DFT results

Crystal & Symmetry & System & Method & Remark & Result & experimental value \\
\hline
Au5In2 & Cccm & - & DFT-LDA & - & density of states N(E) averaged over approximately EF ± 0.4 eV 0.323 states/eV per atom & - \\
P & R-3m, rhombohedral & uniaxial [0001] strain of -1.2% & HSE06+D3 & - & volume per atom 28.2 Å^3/atom & unstrained P (Cmce): volume = 19.03 Å³/atom (293 K, diffraction) \\
MnPd2Ta & I4/mmm, tetragonal & - & WC & not the ground state & magnetic moment 0.66 μ_B/atom & - \\
As2O8SrTi & C2/c, monoclinic & - & r2SCAN meta-GGA & - & volume per atom 14.0 Å^3/atom & - \\
CuGaMg4 & I422, tetragonal & at 2 gigapascals & WC & - & density of states N(E) averaged over approximately EF ± 0.2 eV 0.359 states/eV per atom & - \\
ZrRuCoGe & F-43m & - & TM & - & magnetic moment 0.25 μ_B/atom & - \\
Cu2Mg2Si3 & C2/m, monoclinic & - & DFT (PBEsol) & - & volume per atom 15.0 Å^3/atom & - \\
ordered MgSb0.5As1.5 & Cmc2_1, orthorhombic & - & r2SCAN meta-GGA & - & volume per atom 27.6 Å^3/atom & - \\
C16H12O2S9 & P-1, triclinic & - & HSE06+D3(BJ) & - & calculated minimum direct band gap 1.908 eV; harmonic average of the effective mass of holes over crystal directions 3.789 m_e & - \\
Zr2Zn3Ga & Fmmm & - & DFT-LDA & doubtful: it includes the strain energy of another functional's geometry & enthalpy of formation -0.43 eV/atom & - \\
β-B4CoO7 & - & spin-restricted & r2SCAN meta-GGA & - & volume per atom 7.3 Å^3/atom & - \\
ordered RbKAgAs0.5P0.5 & P1, triclinic & - & r2SCAN meta-GGA & - & calculated band-gap energy 1.46 eV & - \\
CsNa2Bi & Fm-3m & - & DFT (PBEsol) & without LO-TO splitting & top zone-centre optical mode 117 cm^-1 & - \\
BMg2Pt4 & Cmmm, orthorhombic & - & PET-OMAD-S (machine-learned potential) & - & volume per atom 14.7 Å^3/atom & - \\
rhombohedral Bi & - & +2% biaxial strain parallel to (10-10) & WC & - & density of states N(E) averaged over approximately EF ± 0.2 eV 0.138 states/eV per atom; E_strained − E_unstrained 4.874 meV atom⁻¹; average in-plane normal stress (+ tensile, − compressive) 1.060 GPa & - \\
PPbPt5 & P4/mmm, tetragonal & - & WC & doubtful: it includes the strain energy of another functional's geometry & enthalpy of formation -0.25 eV/atom & - \\
In2Ni2Pd & P3m1, trigonal & - & DFT (PBEsol) & - & volume per atom 16.1 Å^3/atom & - \\
AlLaMgY & P-43m, cubic & - & WC & - & calculated band-gap energy 0.00 eV & - \\
Al4AsN2Sb & Pmm2, orthorhombic & +2% biaxial strain parallel to (100) & r2SCAN meta-GGA & - & density of states N(E) averaged over approximately EF ± 0.2 eV 0.181 states/eV per atom & - \\
InNi6Zn & P-6m2, hexagonal & - & AM05 & - & density of states N(E) averaged over approximately EF ± 0.2 eV 1.178 states/eV per atom; spin polarization near the Fermi level -51.79 %; largest local spin magnetic moment μ_spin 0.302 μ_B & - \\
Ti4IrNi3 & R-3m & - & HSE06 hybrid DFT & - & volume per atom 13.8 Å^3/atom & - \\
N3Zr4 & Cmmm, orthorhombic & - & HSE06 hybrid DFT & - & calculated band-gap energy 0.00 eV & - \\
Al6CoGe2 & P-6, hexagonal & uniaxial [11-20] strain of -4.5% & HSE06 hybrid DFT & - & density of states N(E) averaged over approximately EF ± 0.2 eV 0.268 states/eV per atom & - \\
Cl6InTl & C2, monoclinic & - & rev-vdW-DF2 & - & calculated minimum direct band gap 2.220 eV & - \\